KTlHg2Sb2 (space group P-3m1) by vdW-DF2 → cell volume per atom 38 Å³ per atom
indium vanadate (space group Cmcm), at p = 10 GPa by HSE06 → cell volume per atom 12 Å³ per atom [expt.: InVO4 (Cmcm) at ambient pressure: volume 13.53 Å³/atom (diffraction)]
ordered inverse spinel zinc orthotitanate, (001) in-plane biaxial strain of -0.75% by r²SCAN → cell volume per atom 11 Å³ per atom [expt.: unstrained Zn2TiO4 (P4322): volume 10.81 Å³/atom (diffraction)]
WAlO4 (space group C2/m), +1.2% biaxial strain in the (001) plane by HSE06 → cell volume per atom 10 Å³ per atom [expt.: unstrained WAlO4 (C2/m): volume 9.78 Å³/atom (diffraction)]
InNbP2O8 (space group C2/m) by HSE06 → calculated minimum direct energy gap 3.214 eV, median optical transition energy 8.307 eV
Sc2PdAg (space group Fm-3m) by RPA@PBEsol (remark: doubtful: it includes the strain energy of another functional's geometry) → heat of formation -0.6 eV per atom
MoPt2 (space group Immm) by rev-vdW-DF2 → electronic DOS in a window of about ±0.2 eV centered on the Fermi energy 0.616 states/eV per atom, average electron speed at the Fermi level 5.330 10⁵ m/s
2H-WSe2 (space group P63/mmc), +2.25% shear strain between [1-100] and [11-20] by PBEsol (remark: doubtful) → CBM effective mass 0.50 mₑ
CeFeGe2 (space group Cmcm) by LDA (remark: doubtful: the average over energy may be far from the value at the Fermi level itself, and can even change the other way) → electronic DOS in a window of about ±0.2 eV centered on the Fermi energy 1.273 states/eV per atom
ordered Hg0.25Cd0.75Se0.5Te0.5 (space group R3m) by r²SCAN → calculated electronic band gap 0.2 eV
RbRuS2 (space group C2/c), at 6 GPa by LDA (remark: doubtful: the average over energy may be far from the value at the Fermi level itself, and can even change the other way) → electronic DOS in a window of about ±0.2 eV centered on the Fermi energy 0.525 states/eV per atom
SbNiCl6 (space group R-3), at p = 3 GPa by PBEsol+DMFT → calculated electronic band gap 0.0 eV